{"compound": "Y3Ir", "space_group": "Cmcm, no. 63", "system": "at 2 GPa", "method": "r2SCAN", "calculated E_gap [eV]": 0.00, "observed": "Y3Ir (Pnma) at ambient pressure: band gap = 0 eV (metallic, no gap)"}
{"compound": "Li2MoS4", "space_group": "Fd-3m", "method": "PET-OMAD-S (machine-learned potential)", "remark": "without LO-TO splitting", "highest optical phonon frequency at Γ [cm^-1]": 465}
{"compound": "Ag2C3S3", "space_group": "P-1, no. 2", "method": "WC", "remark": "doubtful: it includes the strain energy of another functional's geometry", "heat of formation [eV per atom]": 0.13}
{"compound": "MoMn3Se4", "space_group": "P-43m, no. 215", "method": "r2SCAN", "remark": "doubtful", "volume per atom [Å³/atom]": 24.5}
{"compound": "NpTe2", "space_group": "P4/nmm", "method": "mBEEF", "net magnetic moment μ [Bohr magnetons per atom]": 1.34}
{"compound": "C5H4N2O3S2", "space_group": "P-1, no. 2", "system": "-1.2% isotropic strain within the (001) plane", "method": "r2SCAN+D3(BJ)", "m_e* [m_0]": 2.25}
{"compound": "Ca2LaPt2PdSn3", "space_group": "Amm2, no. 38", "method": "LDA", "remark": "doubtful: it includes the strain energy of another functional's geometry", "heat of formation [eV per atom]": -0.97}
{"compound": "MnSbS2Br", "space_group": "C2/m, no. 12", "system": "-3% isotropic strain within the (001) plane", "method": "LDA", "highest spin magnetic moment among all atomic sites [Bohr magnetons]": 4.632, "E(ε) − E(0) [meV per atom]": 13.79, "average in-plane stress (tensile positive) [GPa]": -3.550}
{"compound": "ScNbP2", "space_group": "P4/mmm, no. 123", "method": "r2SCAN", "heat of formation [eV per atom]": -1.18}
{"compound": "Ge3ZrO8", "space_group": "P-42m, no. 111", "system": "lattice parameters set to Hf3ZrO8 values", "method": "r2SCAN", "calculated smallest direct gap [eV]": 0.315}
{"compound": "Pt7Pd2", "space_group": "P-62m, no. 189", "method": "PBEsol", "heat of formation [eV per atom]": 0.09}
{"compound": "HfIrSi", "space_group": "Pnma, no. 62", "method": "vdW-DF2", "volume per atom [Å³/atom]": 16.9}
{"compound": "TmMn2Sn2", "space_group": "I4/mmm, no. 139", "method": "PBEsol", "heat of formation [eV per atom]": -0.10}
{"compound": "Mg2LaTaO6", "space_group": "R-3, no. 148", "system": "at 5 GPa", "method": "r2SCAN", "E_onset (α = 10 μm⁻¹) [eV]": 5.036, "optical reflectivity at a wavelength of 589 nm [%]": 12.04, "optical constant n at 589 nm": 2.063, "imaginary part of the refractive index at 589 nm": 0.000, "optical constant n at 193 nm": 2.203, "imaginary part of the refractive index at 193 nm": 1.004}
{"compound": "HfV3O6", "space_group": "R-3, no. 148", "system": "ε_biax = -2.4% in the (0001) plane, all other strains zero", "method": "r2SCAN", "remark": "doubtful: two programs disagree under PBEsol", "E(ε) − E(0) [meV per atom]": 16.87}
{"compound": "Ta2Co3NiSi4", "space_group": "C222, no. 21", "system": "lattice parameters set to Hf2Co3NiSi4 values", "method": "r2SCAN", "average nearest-neighbor distance ⟨d_NN⟩ [angstrom]": 2.351, "⟨d_NN⟩ (Ta site, 16-fold coordination) [angstrom]": 2.943}
{"compound": "LiCuZnHfS4", "space_group": "P222, no. 16", "system": "uniaxial strain ε = +2% along [010]", "method": "HLE16", "calculated E_gap [eV]": 1.89}
{"compound": "C7H7BrN2S", "space_group": "P-1", "system": "at 2 GPa", "method": "r2SCAN+D4", "calculated smallest direct gap [eV]": 3.539}
{"compound": "Ti3VC2P2", "space_group": "P-6m2, no. 187", "system": "ordered, space group P-6m2, 20% unlike pairs", "method": "TM", "remark": "doubtful: it includes the strain energy of another functional's geometry", "heat of formation [eV per atom]": -1.03}
{"compound": "Ti2Se3Te", "space_group": "R3m", "method": "r2SCAN+rVV10", "remark": "doubtful: the gap is so narrow that the bands may be crossed or inverted", "calculated smallest direct gap [eV]": 0.533}
{"compound": "MnPdPtO6", "space_group": "P312, no. 149", "method": "rMGGAC", "highest spin magnetic moment among all atomic sites [Bohr magnetons]": 2.977}
{"compound": "AgSn2Sb3", "space_group": "Cm, no. 8", "method": "LDA", "calculated E_gap [eV]": 0.00}
{"compound": "K2CdSnBr6", "space_group": "R3", "method": "AM05", "hole effective mass (harmonic mean over directions) [m_0]": 0.899, "shear modulus (VRH average) [GPa]": 6.53, "Young's modulus (Voigt–Reuss–Hill average) [GPa]": 17.78, "C11 [GPa]": 34.37, "C12 [GPa]": 20.84}
{"compound": "CrPtPdNi", "space_group": "P2/m", "system": "-0.8% biaxial strain in the (010) plane", "method": "PBEsol", "d_max from Pt to its first coordination shell [angstrom]": 2.709, "perpendicular strain ε_⊥ along the (010) normal [%]": 0.721}
{"compound": "Sr2SnGeP4", "space_group": "I-4, no. 82", "method": "AM05", "heat of formation [eV per atom]": -0.54}
{"compound": "In3AlN3Sb", "space_group": "Pm", "method": "HSE06", "calculated E_gap [eV]": 0.00}
{"compound": "C12H11Cl3CoN6", "space_group": "P-1, no. 2", "system": "at 3 GPa", "method": "LDA", "net magnetic moment μ [Bohr magnetons per atom]": 0.09}
{"compound": "Hf2TaTiCr8", "space_group": "P-4m2", "method": "HSE06", "heat of formation [eV per atom]": 0.64}
{"compound": "MgGa2SiN4", "space_group": "Pmm2, no. 25", "method": "RPA@r2SCAN", "heat of formation [eV per atom]": -0.86}
{"compound": "Lu3O", "space_group": "P63/mcm, no. 193", "system": "+1.6% isotropic strain within the (10-10) plane", "method": "optB86b-vdW", "DOS near E_F (about ±0.2 eV) [states/eV per atom]": 0.932}
{"compound": "Cs2Sr2AsSb", "space_group": "P4mm", "method": "r2SCAN", "hole effective mass (harmonic mean over directions) [m_0]": 1.183, "shear modulus (VRH average) [GPa]": 7.87, "Young's modulus (Voigt–Reuss–Hill average) [GPa]": 20.50, "C11 [GPa]": 34.32, "C12 [GPa]": 5.30}
{"compound": "Mo2GaC MAX phase", "method": "MACE-MPA-0 (machine-learned potential)", "volume per atom [Å³/atom]": 13.3}